First-principles data

crystal & symmetry & functional & remark & result & experiment \\
\hline
Li3AlP2 & Ibam, no. 72 & DD-r2SCANH & - & Eg^dir − Eg (DD-r2SCANH) 0.30 eV & - \\
BaMgAsH & P3m1, no. 156 & a fit to the RPA's screening (on r2SCAN's bands) & - & range-separation parameter 1.17 Å⁻¹ & - \\
inverse trirutile Cr2WO6 & P42/mnm & DFT (PBE) & - & shear modulus μ 105 GPa; Young's modulus 269 GPa & - \\
CsPd2P2 & Cmcm & r2SCAN+rVV10 & - & magnetic moment per atom 0.00 μB/atom & - \\
SrRu2O6 & P-31m, no. 162 & HSE06 hybrid DFT & - & largest atomic magnetic moment 1.56 μ_B; magnetic polarization J 0.00 T; ferromagnetic stabilization energy relative to the lowest competing magnetic order -128 meV per magnetic atom & ordered moment 1.4 μB (for Ru, roughly) \\
NiAs-type TiSe & - & DFT (PBE) & metallic, and in good metals electrons carry most of the heat & Debye average elastic wave velocity (vm) 3.61 km s⁻¹; max. P-wave velocity VP over all directions 6.72 km s⁻¹; min. single-crystal sound speed (all directions) 2.51 km s⁻¹; longitudinal acoustic impedance of the polycrystalline aggregate 35.4 MRayl; amorphous limit of the lattice thermal conductivity at room temperature from the Cahill model 0.92 W/(m·K) & - \\
HgCl & P21/c, no. 14 & HSE06 hybrid DFT & - & calculated band-gap energy 3.41 eV & HgCl (I4/mmm): band gap 3.5 eV \\
ReCoNi2 & Pmmn & r2SCAN meta-GGA & - & largest atomic magnetic moment 1.34 μ_B; magnetic polarization J 0.00 T; abs((N_↑ − N_↓)/(N_↑ + N_↓)) at EF 0.0 %; ferromagnetic stabilization energy relative to the lowest competing magnetic order -73 meV per magnetic atom & - \\
VSBr & Pmmn, no. 59 & r2SCAN+rVV10 & - & V/N 22.3 Å³ per atom & - \\
vacancy-ordered double perovskite Rb2HfCl6 & Fm-3m, no. 225 & r2SCAN0 & - & V/N 29.3 Å³ per atom & - \\
PbZrF6 & Ama2, no. 40 & DFT (PBE) & - & magnetic moment per atom 0.00 μB/atom & - \\
Na2CuAlAs2 & Ibam, no. 72 & an optimally tuned hybrid with spin-orbit coupling & - & calculated band-gap energy 1.60 eV & - \\